Simulation summary

With PBEsol, we obtain for monoclinic TaVO5 (P2/m, No. 10) (+1% biaxial strain in the (001) plane) a volume of 15.9 Å³/atom. As measured, unstrained TaVO5 (Pnma) has a volume of 16.19 Å³/atom (diffraction). With revPBE, we obtain for L12 Pd3Sn (Pm-3m) a volume of 16.8 Å³/atom. In the lab, it shows a volume of 15.71 Å³/atom (diffraction). With LDA, we obtain for tetragonal PbSnO2 (P4mm, No. 99) (+1.5% uniaxial strain along [110]) a volume of 18.1 Å³/atom. With Stillinger-Weber (force field), we obtain for cubic Hg4Se3S (P-43m, No. 215) (-1.2% biaxial strain in the (001) plane) a volume of 27.1 Å³/atom. With GFN1-xTB (tight binding), we obtain for cubic AgI (F-43m, No. 216) a volume of 36.0 Å³/atom. In the lab, it shows a volume of 34.31 Å³/atom (diffraction). Calculations on TiSn3S4Se4 (C2/m) (+2% biaxial strain in the (010) plane) with LDA yield a volume of 23.8 Å³/atom. With PBEsol, we obtain for Ta4BC (P4/mcc) a volume of 13.1 Å³/atom. With PBE, we obtain for Ir2PtNiSi4 (Pm) (+4.5% uniaxial strain along [001]) a volume of 14.4 Å³/atom.